First-principles data

[PBEsol] NbNiPt2 [#59] (remark: without LO-TO splitting): highest zone-center phonon frequency = 220 cm-1
[PBEsol+DMFT] W4V2CN [P-3m1]: calculated band gap = 0.00 eV
[PBEsol] CaIrAl3 [#107]: volume = 19.3 Å³/atom
[PBEsol] Ba2H3Cl [P-3m1]: elastic constant C33 = 47.40 GPa, elastic constant C44 = 19.73 GPa, Poisson's ratio (Hill average) = 0.268, longitudinal speed of sound in a polycrystal = 3.725 km/s, transverse speed of sound in a polycrystal = 2.098 km/s, elastic Debye temperature = 257.9 K
[HSE06] HfTiNbN3 [#107], under an applied pressure of 4.5 GPa: density of states within about 0.2 eV of the Fermi level = 0.249 states/eV per atom
[HSE06] rutile germanium oxide, +0.8% [001] uniaxial strain: calculated band gap = 3.60 eV; vs measured: unstrained GeO2 (rutile, P42/mnm): band gap = 4.68 eV (10 K, optical absorption)
[PBEsol] TiNbSb [I4mm]: elastic Debye temperature = 404.2 K
[PBEsol] Mg2Rh [#140] (remark: without LO-TO splitting): highest zone-center phonon frequency = 327 cm-1
[PBEsol] Mg3CdZn2S6 [#156]: elastic Debye temperature = 306.6 K
[r2SCAN] TaVMoRu [#99], biaxial ε_∥ = +1.5%, (100) plane: lowest optical phonon at the zone centre (negative if imaginary) = 119.0 cm⁻¹
[HISS] CdRhNiSn [#216]: lowest optical phonon at the zone centre (negative if imaginary) = 119.1 cm⁻¹
[rVV10] Zr3SeS5 [#146], biaxial ε_∥ = -0.5%, (0001) plane (remark: without LO-TO splitting): highest zone-center phonon frequency = 308 cm-1
[PBEsol] Ra2SrHf2O7 [#139] (remark: doubtful: two programs disagree under PBEsol): lowest optical phonon at the zone centre (negative if imaginary) = -27.38 cm⁻¹
[vdW-DF3-opt1] Sc2HfIn3 [#123]: volume = 21.3 Å³/atom
[PET-OMAD-S (machine-learned potential)] HfRhBi [#216]: volume = 21.2 Å³/atom
[WC] zirconium monosilicide [#216]: formation energy = 0.47 eV/atom; vs measured: ZrSi (phase not stated): formation enthalpy = -35.4 kcal/mol (298 K)
[r²SCAN+SOC] ZrTaSi2 [#11]: formation energy = -0.69 eV/atom
[rigid-ion Morse (force field)] Zn2GeO4 [Imma]: volume = 10.2 Å³/atom; vs measured: Zn2GeO4 (R-3): volume = 13.41 Å³/atom (diffraction)
[MACE-MPA-0 (machine-learned potential)] CoAuSn [I4/mmm] (remark: without LO-TO splitting): highest zone-center phonon frequency = 184 cm-1
[r2SCAN] In3Ga2As4P [#8]: volume = 25.5 Å³/atom
[HSE06] CaAg4P2 [#65], under an applied pressure of 5 GPa: volume = 17.6 Å³/atom
[rev-vdW-DF2] Pt3S4Se2 [P3m1]: lowest optical phonon at the zone centre (negative if imaginary) = 29.52 cm⁻¹
[rVV10] Mo3TaSe6Te2 [#10]: volume = 23.0 Å³/atom
[HLE16] TlNaTeBr4Cl2 [C2]: hole mass (harmonic mean over directions) = 1.710 m_e